Computed values

compound & symmetry & case & method & result & measured \\
\hline
trigonal MgZnSe₂(11-20) surface & #156 & 8.2 Å thick & DFT (PBE) & ionization energy 6.02 eV & - \\
monoclinic GeSn₂N₄ & #6 & - & DFT (PBE) & lattice constant a 8.575 Å; lattice constant b 3.340 Å; lattice constant c 8.610 Å; β of the conventional cell 119.1 ° & - \\
hexagonal calcium hydride chloride (CaHCl) & #194 & - & DFT (PBE) & volume 17.4 Å³ per atom & CaHCl (P4/nmm): volume = 16.96 Å³/atom (diffraction) \\
monoclinic FeVSi₂ & #4 & - & PET-OMat-S (machine-learned potential) & formation energy -0.43 eV per atom & - \\
monoclinic PtPdGeSi & #11 & - & DFT-LDA & density of states within about 0.2 eV of the Fermi level 0.255 states/eV per atom & - \\
hcp palladium(0001) surface & - & 9.1 Å thick & optB86b-vdW & surface energy 1.66 J/m² & Pd (fcc, Fm-3m): mean surface energy = 2.1 J/m² \\
cubic CsRbSnI₆ & #216 & - & DFT (PBEsol) & lattice constant a 11.50 Å & - \\
bcc potassium metal(111) surface & - & 12.1 Å thick & revPBE & surface energy 0.24 J/m² & K (bcc, Im-3m): mean surface energy = 0.149 J/m² \\
cubic MnW₃ & #225 & - & DFT (PBEsol) & density 17.33 g/cm³; mean distance to the nearest neighbour 2.662 Å; lattice constant a 6.148 Å; mean distance from W to its 8 nearest neighbours 2.662 Å; mean distance from Mn to its 8 nearest neighbours 2.662 Å & - \\
monoclinic Zn₂SO(010) surface & #8 & 10.4 Å thick & DFT (PBEsol) & mean distance to the nearest neighbour 2.020 Å; distance between the film's outermost nuclei 9.621 Å; shortest distance between two atoms 1.867 Å & - \\
rhombohedral CdZnSeTe(11-20) surface & #160 & 4.3 Å thick & DFT (PBEsol) & ionization energy 5.56 eV & - \\
orthorhombic VW₂CN₂(010) surface & #38 & 4.3 Å thick & r²SCAN+rVV10 & density of states within about 0.2 eV of the Fermi level 0.696 states/eV per atom & - \\